DFT results

SrNb7O9 in P4/mmm, No. 123, neutral O vacancy (site 2 of 4), 34-atom supercell
functional: r2SCAN meta-GGA
electronic DOS in a window of about ±0.4 eV centered on the Fermi energy: 0.298 states/eV per atom

Pd5Cu5B2 in F-43m, No. 216, neutral Pd vacancy (14-fold site), 24-atom supercell
functional: HISS
electronic DOS in a window of about ±0.4 eV centered on the Fermi energy: 0.209 states/eV per atom

Ta3WCu4Al4 in Cm, No. 8
functional: DFT-LDA
electronic DOS in a window of about ±0.4 eV centered on the Fermi energy: 0.435 states/eV per atom

tetragonal Fe2B in I4/mcm
functional: r2SCAN meta-GGA
electronic DOS in a window of about ±0.4 eV centered on the Fermi energy: 0.462 states/eV per atom
spin polarization around the Fermi energy: -44.37 %
maximum local spin moment: 2.496 μB
experiment: ordered moment 1.9 μB (tetragonal CuAl2-type, for Fe)

Sc4As2PSe in P4/mmm, No. 123
functional: AM05
electronic DOS in a window of about ±0.4 eV centered on the Fermi energy: 0.259 states/eV per atom

Mg3Cu8Zn in Cm, Pt substituting for Cu (site 3 of 4), 1 in 24
functional: DFT-LDA
electronic DOS in a window of about ±0.4 eV centered on the Fermi energy: 0.352 states/eV per atom

VMoO5 (vanadyl molybdate) in P4/n, No. 85, Lu on the Mo site, on 1 of 4 sublattice sites
functional: HSE06 hybrid DFT
remark: doubtful: the average over energy may be far from the value at the Fermi level itself, and can even change the other way
electronic DOS in a window of about ±0.4 eV centered on the Fermi energy: 0.093 states/eV per atom

CaCu4P2 in R-3m, No. 166, Si on the P site, on 1 of 8 sublattice sites
functional: DFT-LDA
electronic DOS in a window of about ±0.4 eV centered on the Fermi energy: 0.220 states/eV per atom

Ba3CaAu in R-3m, No. 166, Hf on the Ca site, on 1 of 7 sublattice sites
functional: HISS
electronic DOS in a window of about ±0.4 eV centered on the Fermi energy: 1.162 states/eV per atom

ordered Nb3Mo0.5W0.5 in Cmmm, No. 65
functional: SOGGA
electronic DOS in a window of about ±0.4 eV centered on the Fermi energy: 1.077 states/eV per atom
mixing enthalpy with respect to P4/mmm Nb3Mo and P4/mmm Nb3W: -0.071 meV atom⁻¹

Ba2CoZnN in P4/mmm, No. 123, Ir on the Co site, on 1 of 6 sublattice sites
functional: optB88-vdW
electronic DOS in a window of about ±0.4 eV centered on the Fermi energy: 0.632 states/eV per atom

Ti2SnN in P63/mmc, No. 194
functional: SCAN+rVV10
electronic DOS in a window of about ±0.4 eV centered on the Fermi energy: 0.623 states/eV per atom

Ta2VFe in P4/mmm, No. 123, Pt on the Fe site, on 1 of 8 sublattice sites
functional: r2SCAN meta-GGA
remark: doubtful
electronic DOS in a window of about ±0.4 eV centered on the Fermi energy: 0.801 states/eV per atom
spin polarization around the Fermi energy: 13.68 %
net μ_spin per cell: 2.935 μB
maximum local spin moment: 1.602 μB

alpha-bismuth, Ag at a substitutional site, on 1 of 32 sublattice sites
functional: DFT-LDA
electronic DOS in a window of about ±0.4 eV centered on the Fermi energy: 0.312 states/eV per atom

MgPtCu4 in F-43m, neutral Pt vacancy, 24-atom cell
functional: HSE06 hybrid DFT
electronic DOS in a window of about ±0.4 eV centered on the Fermi energy: 0.289 states/eV per atom

Ti4Rh5Cu in P4/mmm, No. 123
functional: DFT (PBEsol)
electronic DOS in a window of about ±0.4 eV centered on the Fermi energy: 0.861 states/eV per atom

HfTi3C2N2 in P4mm
functional: TASK
electronic DOS in a window of about ±0.4 eV centered on the Fermi energy: 0.259 states/eV per atom

Ba2AuCu3As4 in P-4m2, No. 115, neutral As vacancy (site 2 of 3), 40-atom supercell
functional: LDA+SOC
electronic DOS in a window of about ±0.4 eV centered on the Fermi energy: 0.376 states/eV per atom

NbMo3S3Se5 in Cm, No. 8, Te on the Se site (site 3 of 5), on 1 of 10 sublattice sites
functional: mBEEF
electronic DOS in a window of about ±0.4 eV centered on the Fermi energy: 0.337 states/eV per atom

HfRh2Ga in I4/mmm, No. 139
functional: mTASK
electronic DOS in a window of about ±0.4 eV centered on the Fermi energy: 0.236 states/eV per atom

Mn2CoB2 in Cmmm, No. 65, Ni on the Mn site, Ni doping level: 8.33%
functional: HSE06 hybrid DFT
electronic DOS in a window of about ±0.4 eV centered on the Fermi energy: 0.237 states/eV per atom
spin polarization around the Fermi energy: 21.58 %
net μ_spin per cell: 42.23 μB
maximum local spin moment: 3.077 μB

A15 V3Ge in Pm-3n, No. 223, Pb on the vanadium site, on 1 of 24 sublattice sites
functional: BEEF-vdW
electronic DOS in a window of about ±0.4 eV centered on the Fermi energy: 0.982 states/eV per atom

Mn2CoGa in F-43m, No. 216, vanadium on the Co site, on 1 of 8 sublattice sites
functional: DFT (PBEsol)
remark: doubtful: the cells may be in different spin or electronic states, so their differences needn't come from the stated change
electronic DOS in a window of about ±0.4 eV centered on the Fermi energy: 0.745 states/eV per atom
spin polarization around the Fermi energy: 34.75 %
net μ_spin per cell: 16.39 μB

HfZr3Sb2As2 in P3m1, No. 156, neutral O interstitial, 32-atom supercell
functional: rMS-RPBEl
electronic DOS in a window of about ±0.4 eV centered on the Fermi energy: 0.334 states/eV per atom